- BaMgLaBiO5 [Imm2]: r2SCAN formation enthalpy -2.69 eV per atom
- Mn8Al7As [Fd-3m], far pair: PBEsol+DMFT largest persistent d-electron local moment in the paramagnet 2.582 μB, largest equal-time local magnetic moment of any d shell 2.986 μB
- Ca3SiO [Pm-3m], As substituting for Si, 1 in 7: PET-OMAD-S (machine-learned potential) ΔE_sub -1.17 eV
- LaSc3Co4Ge2Si2 [I4mm]: MACE-MPA-0 (machine-learned potential) (remark: doubtful: it relaxed to a cell whose proportions differ from the given one's by over 8%) transverse elastic wave velocity in the polycrystal 2.750 km/s, θD from the mean sound velocity 354.0 K
- chalcopyrite ZnSnP2 [I-42d]: LDA computed widest gap in the density of states around EF 0.691 eV, computed energy separation between the highest filled and lowest empty states 0.691 eV; vs observed: band gap = 1.6 eV (chalcopyrite)
- AsS2 [P21], Co substituting for S (site 3 of 8), 1 in 16: PBEsol+SOC total magnetic moment per cell 1.001 μB, largest local magnetic moment (spin contribution) 0.925 μB, largest orbital moment magnitude on any atom 0.092 μB
- infinite-layer LaNiO2, Hf_Ni, 1 in 8: PBEsol (remark: doubtful) density of states N(E) averaged over approximately EF ± 0.4 eV 0.199 states/eV per atom, DOS spin polarization near EF -22.42 %, total magnetic moment per cell 1.044 μB, largest local magnetic moment (spin contribution) 0.727 μB
- Nb3S5 [P1], Ti_Nb (site 3 of 6), 1 in 12: r2SCAN+SOC (remark: doubtful: it includes the strain energy of another functional's geometry) ΔE_sub -0.20 eV